First-principles data

formula  symmetry  system  method  result  experimental value
Lu2Si2O7  C2/m  -1.5% biaxial strain in the (100) plane  PBEsol  elastic strain energy 3.633 meV per atom; average in-plane stress (tensile positive) -3.106 GPa  -
BeMn₃S₄  Cm  -  PBEsol  polycrystalline transverse sound velocity 2.396 km/s; elastic Debye temperature θ_D 307.4 K  -
Au2CdZn  P4/mmm  -  r2SCAN  formation energy per atom -0.22 eV/atom  -
N₂ScZr  R-3m  -  PBEsol  ρ(300 K) 11.5 μΩ-cm  -
S₃Se₂TeZr₃  Cm  +1.5% biaxial strain in the (001) plane  vdW-DF-cx  calculated direct gap E_g,dir 0.376 eV  -
CsHfLi₂RbSe₄  P2  -  HSE06  calculated band gap 3.55 eV  -
IrO₅W  I4mm  -  OFR2  cell volume per atom 17.7 A^3/atom  -
4H-GaSe  -  -1% uniaxial strain along [1-100]  r²SCAN+D3(BJ)  cell volume per atom 24.4 A^3/atom  unstrained GaSe (P63mc): volume = 24.41 Å³/atom (diffraction)
Cu₂Mg₃Pt  P4/mmm  -  HISS  DOS within ~0.2 eV of E_F 0.265 states/eV per atom  -
ordered Al₀.₂₅In₀.₅Ga₀.₂₅P₀.₂₅Sb₀.₇₅  Pm  -  PBEsol  cell volume per atom 29.3 A^3/atom  -
AsS₄Sc₄  I4/m  -  r2SCAN  300 K lattice-scattering resistivity in the basal plane 38.47 μΩ-cm; c-axis electron-phonon resistivity at 300 K 33.95 μΩ-cm; dimensionless electron–phonon coupling λ_el-ph 0.253; electronic mean free path at T = 300 K 8.469 nm  -
Ga4Al2PSb5  P3m1  -  r²SCAN+SOC  cell volume per atom 27.4 A^3/atom  -
Br₆ClCs  R-3m  -  PBEsol  effective mass of electrons 0.40 m_e  -
GeRu₆Sn₂Zr₃  Immm  -  r2SCAN  cell volume per atom 16.2 A^3/atom  -
BaMg₃Se₄  P6₃/mmc  -  r2SCAN  cell volume per atom 23.8 A^3/atom  -
O  C2/m  -  HSE06+D3(BJ)  min. optical phonon freq. at Γ (imag. as negative) 21.61 cm-1  -